We ran SevenNet-0 (machine-learned potential) on AgHF$_2$ [P6$_3$/mmc, no. 194] and found that its volume is 14.5 Å³ per atom.

We ran HSE on calcium bismuth oxide (Ca$_5$Bi$_2$O$_2$) [P4/mmm, no. 123] (remark: doubtful: it includes the strain energy of another functional's geometry) and found that its ΔH$_f$ is -1.88 eV per atom.

When magnesium aluminum phosphide (Mg$_3$Al$_2$P$_4$) [C2/c, no. 15] (at a pressure of 1.5 GPa) is calculated with HSE, the absorption edge at α = 10 μm⁻¹ is 3.417 eV, the R at 589 nm is 25.64 %, the refractive index n (λ = 589 nm) is 3.051, the k (589 nm) is 0.000, the refractive index n (λ = 193 nm) is 1.890 and the k (193 nm) is 2.859.

When intermetallic WRhNi$_2$ [P4/mmm, no. 123] is calculated with GGA-PBEsol, the second-order elastic constant C$_{13}$ is 234.4 GPa, the second-order elastic constant C$_{33}$ is 343.8 GPa, the second-order elastic constant C$_{44}$ is 147.1 GPa, the Poisson's ratio (Hill) is 0.354, the longitudinal acoustic velocity (polycrystalline average) is 5.471 km s⁻¹ and the v$_t$ (polycrystal) is 2.600 km s⁻¹.

When In4Ga2P5As [P3m1] is calculated with GFN1-xTB (tight binding), the B$_0$ is 67 GPa.

We ran r2SCAN+D3(BJ) on PNO$_2$F$_6$ [C2/m, no. 12] (at a pressure of 0.5 GPa) (remark: doubtful) and found that its orientationally averaged effective hole mass (harmonic average) is 8.367 m0.

We ran PET-OMAD-S (machine-learned potential) on intermetallic Zr$_2$Ta$_3$Cr [R-3m, no. 166] (ε_[1-100] = +2.4%, uniaxial) and found that its strain energy per atom is 3.205 meV atom⁻¹ and its uniaxial stress σ (positive in tension) is 2.505 GPa.

When Sn6GeC5 [P3m1] is calculated with HSE12s, the calculated bandgap is 0.00 eV.

Experiment gives unstrained Ca2GeO4 (Pnma) a volume of 14.46 Å³/atom (295 K, diffraction). We ran r²SCAN on K2NiF4-type Ca$_2$GeO$_4$ ((001)-plane biaxial strain: -0.75%) and found that its volume is 11.6 Å³ per atom.

When Ru$_2$CeCP [Cmcm, no. 63] is calculated with r²SCAN, the maximum distance from Ce to its first-shell neighbors is 2.668 Å.

We ran r2SCAN-L on chromium tin sulfide (Cr$_4$SnS$_8$) [F-43m, no. 216] (up-up-down-down spin configuration) and found that its net spin moment is 0.00 Bohr magnetons per atom.

When barium vanadium oxide (Ba$_2$VO$_3$) [C2/m, no. 12] (constrained to the Sr$_2$VO$_3$ lattice) is calculated with HISS, the maximum site-projected spin moment is 2.332 μ_B.

We ran PET-OMat-S (machine-learned potential) on ordered ZnSe$_{0.125}$Te$_{0.875}$ [Pmm2, no. 25] ([100], [001] shear strain component = +2.4%) and found that its strain energy per atom is 1.493 meV atom⁻¹ and its shearing stress is 0.695 GPa.

When RbAg2AuS2 [C2/c] is calculated with MACE-MPA-0 (machine-learned potential), the volume is 30.9 Å³ per atom.

In experiments on NiF2 (tetragonal, P42/mnm), the ordered moment is 2 μB (for Ni, 23 K). We ran optB88-vdW+SOC on PdF2-type NiF2 [Pa-3] and found that its maximum site-projected spin moment is 1.700 μ_B and its maximum magnitude of the site-projected orbital moment is 0.152 μ_B.

We ran GGA-PBEsol on chromium oxide (Cr$_2$O) [Pbcn, no. 60] and found that its ΔH$_f$ is -0.64 eV per atom.

We ran GGA-PBEsol on intermetallic Pt$_2$Al$_3$ [P-3m1, no. 164] (remark: without LO-TO splitting) and found that its top zone-centre optical mode is 357 cm^-1.

When NiAs-type ScTe [P63/mmc] (+0.75% shear strain between [1-100] and [11-20]) is calculated with r²SCAN, the average nearest-neighbor distance is 2.951 Å, the d$_{min}$(Sc–first shell) is 2.951 Å and the maximum distance from Sc to its first-shell neighbors is 2.956 Å.

When SeOCl$_2$ [P2$_1$/m, no. 11] is calculated with HSEsol, the calculated direct band gap is 4.372 eV and the median photon energy hν for optical transitions is 8.244 eV.

When intermetallic NiPdIn$_2$ [Pmm2, no. 25] ((001)-plane biaxial strain: +1%) is calculated with HSE, the calculated bandgap is 0.00 eV.

When HfZrOsCo [F-43m] is calculated with MACE-MPA-0 (machine-learned potential) (remark: without LO-TO splitting), the top zone-centre optical mode is 189 cm^-1.

When sodium vanadium fluoride (NaVF$_3$) [Imma, no. 74] is calculated with GGA-PBEsol, the volume is 12.4 Å³ per atom.

We ran r²SCAN on Ir2Rh3Pt2 [C2/m] and found that its volume is 14.3 Å³ per atom.

When lanthanum yttrium manganese silicide (LaYMn$_4$Si$_4$) [Cmmm, no. 65] is calculated with GGA-PBEsol, the B$_0$ is 132 GPa.